Calculated properties

DFT-LDA predicts that a neutral H interstitial in Mg2MnB6 (C2/m) (27-atom cell) has a N(E) within ~0.4 eV of EF of 0.285 states/eV per atom, a spin polarization near the Fermi level of 6.55 %, a net spin magnetization integrated over the cell of 7.767 μB and a largest local magnetic moment (spin contribution) of 2.778 μB.

HSE06@PBE predicts that orthorhombic Ge₂SeS (Pmc2₁, orthorhombic) has a calculated lowest direct band-gap energy E_dir of 1.724 eV. Measurements on Ge2SeS (alloy, Pnma) find a smallest direct gap of 1.38 eV (polarised absorption and photoreflectance).

r2SCAN+rVV10 gives a sheet of ScBiSb2Se3Te3 (Pm) (1 layer) (remark: doubtful) an EA of 4.71 eV.

r2SCAN meta-GGA gives SnBiSbTe4 (C2/m) a calculated density of 6.975 g/cc, a mean nearest-neighbour distance of 2.992 Å, a unit-cell parameter a of 27.15 Å, a lattice parameter b of 4.350 Å, a c-axis lattice parameter of 7.778 Å and an interaxial angle β in the conventional cell of 95.70 degrees.